{"formula": "AlCu", "sg": "#2", "case": "ε = +2% along [001], all other strain components zero", "xc": "EAM (force field)", "energy relative to the unstrained cell [meV/atom]": 4.438, "uniaxial stress, positive in tension [GPa]": 4.978}
{"formula": "AlTaO4 (aluminum orthotantalate)", "sg": "#113", "xc": "PET-OMat-S (machine-learned potential)", "volume [Å³ per atom]": 11.0, "measured": "AlTaO4 (C2/m): volume 11.73 Å³/atom (diffraction)"}
{"formula": "Ga2InBN4", "sg": "P3m1", "xc": "r2SCAN+rVV10", "calculated band gap [eV]": 1.39}
{"formula": "NbCo2Pt", "sg": "#123", "xc": "SevenNet-0 (machine-learned potential)", "shear modulus (Hill average) [GPa]": 52.16, "Young's modulus (Hill average) [GPa]": 143.7, "elastic constant C11 [GPa]": 310.7, "elastic constant C12 [GPa]": 217.2, "elastic constant C13 [GPa]": 142.0, "elastic constant C33 [GPa]": 213.2}
{"formula": "Cd2SiO4 (cadmium orthosilicate)", "sg": "#139", "xc": "GW (G0W0 from PBE)", "calculated band gap [eV]": 1.57}
{"formula": "Ge2Bi2Te5", "sg": "#8", "case": "ε_[010] = -3%, uniaxial", "xc": "PBEsol", "calculated smallest direct gap [eV]": 0.445}
{"formula": "Co2Pt2PbGe", "sg": "#187", "xc": "r²SCAN", "magnetic moment [μB per atom]": 0.60}
{"formula": "Hf3ZrSe8", "sg": "C2/m", "xc": "PET-OMat-S+D3(BJ) (machine-learned potential)", "volume [Å³ per atom]": 24.3}